Calculated properties

r2SCAN+rVV10 gives ordered Sn0.5Ge0.5O (#129) (-0.8% biaxial strain in the (001) plane) an average volume per atom of 15.2 Å^3/atom. DFT (PBEsol) predicts that Ti3Ir3Ge2Si (P3) has an average volume per atom of 14.8 Å^3/atom. MACE-MPA-0 (machine-learned potential) gives CoTi (#187) an average volume per atom of 13.6 Å^3/atom. MACE-MPA-0 (machine-learned potential) predicts that RuNi2Co (#65) has an average volume per atom of 11.9 Å^3/atom. CHGNet 0.3.0 (machine-learned potential) predicts that Nb3CrN4 (Imm2) (-0.5% biaxial strain in the (010) plane) has an average volume per atom of 10.4 Å^3/atom. MACE-MPA-0+D3(BJ) (machine-learned potential) predicts that Ti3SrBa2O9 (#65) (-1.5% uniaxial strain along [001]) has an average volume per atom of 12.5 Å^3/atom. DFT (PBE) predicts that SnTi2O6 (#21) has an average volume per atom of 21.4 Å^3/atom. MS2 predicts that lime (CaO) has an average volume per atom of 13.9 Å^3/atom. As measured, it has a volume of 13.95 Å³/atom (298 K, diffraction). DFT (PBE) predicts that WNb2TaP4 (#160) has an average volume per atom of 16.5 Å^3/atom. PBE+U predicts that K3Na3CoO4 (P63mc) has an average volume per atom of 16.8 Å^3/atom. DFT (PBE) gives TiO2 (#154) an average volume per atom of 20.1 Å^3/atom. Experiment gives TiO2 (P42/mnm) a volume of 10.41 Å³/atom (diffraction). MACE-MPA-0 (machine-learned potential) gives Ni2In-type Rb2S an average volume per atom of 34.0 Å^3/atom. In experiments on Rb2S (Fm-3m), the volume is 37.31 Å³/atom (diffraction). DFT (r2SCAN) predicts that TiZrBa2O6 (#123) (+3% uniaxial strain along [001]) has an average volume per atom of 14.1 Å^3/atom. DFT (PBEsol) gives beta-Cu2P2O7 (remark: not the ground state) an average volume per atom of 11.1 Å^3/atom. In the lab, it shows a volume of 10.91 Å³/atom (diffraction). PET-OMAD-S (machine-learned potential) predicts that Ti4VCN4 (Immm) (-1.5% biaxial strain in the (001) plane) has an average volume per atom of 9.0 Å^3/atom. DFT (r2SCAN) predicts that Ga2Sr (#191) has an average volume per atom of 25.7 Å^3/atom.